Calculated properties

PBE0 predicts that sillenite Bi$_{12}$GeO$_{20}$ has a bulk modulus K of 58 GPa. As measured, Bi12GeO20 (I23) has a bulk modulus of 63.3 GPa.
vdW-DF3-opt2 gives cubic La$_{2}$O$_{3}$ (Ia$\bar{3}$, No. 206) an atomic volume of 18.2 Å³/atom. In the lab, it shows a volume of 18.62 Å³/atom (diffraction).
PBE0 predicts that wurtzite AlN has an a-axis lattice constant of 3.105 Å and a cell parameter along the c axis of 4.967 Å. In experiments on AlN (P63mc), a = 3.112 Å (wurtzite).
DFT-HSE06 predicts that Cs$_{2}$CO$_{3}$ (P2$_{1}$/c, No. 14) has an a-axis lattice constant of 6.198 Å, a cell parameter along the b axis of 10.478 Å, a cell parameter along the c axis of 8.199 Å and an angle β between lattice vectors a and c of 94.51 degrees.
r²SCAN with independent particles and G0W0's gap predicts that rock-salt MgS (with r2SCAN cell and atomic positions) has an ε$_{∞}$ of 4.66. Measurements on MgS (Fm-3m) find an electronic permittivity of 5.11 (rock-salt).
vdW-DF2 predicts that CsGdCdSe$_{3}$ (Cmcm, No. 63) has an atomic volume of 35.1 Å³/atom. When it is measured, the volume is 31.48 Å³/atom (153 K, diffraction).
PBE0 gives beta-SrCN2 (R-3m) a calculated energy band gap of 5.09 eV.
AM05 predicts that Sc$_{5}$Ga$_{3}$ (P6$_{3}$/mcm, No. 193) has an atomic volume of 20.4 Å³/atom.
DFT-PBEsol predicts that Cs$_{2}$ZnSn$_{3}$Se$_{8}$ (P2$_{1}$2$_{1}$2$_{1}$, No. 19) has a calculated energy band gap of 1.04 eV. Experimentally, it has a band gap of 2.12 eV (orthorhombic).
revPBE+D3 predicts that Cr7C3 (Pnma) has a m$_{spin}$(Cr) of 0.00 Bohr magnetons.
DFT-HSE06 gives β-SiC (remark: of the electrons alone, at long wavelengths) a refr. index of 2.52 and a birefringence of 0.000. In the lab, SiC (F-43m) shows a refractive index of 2.647 (β, at 589 nm). In the lab, SiC (phase not stated) shows a size of the birefringence of 0.043 (single crystal, at 589 nm).
r²SCAN+D3 predicts that 2-MnP4 (P-1) has a calculated smallest valence-to-conduction band separation at the same k-point of 0.76 eV. In experiments on MnP4 (monoclinic 8-layer (8L), C2/c), the band gap is 0.28 eV (single crystal, thermal gap, twice the resistivity activation energy, resistivity vs temperature).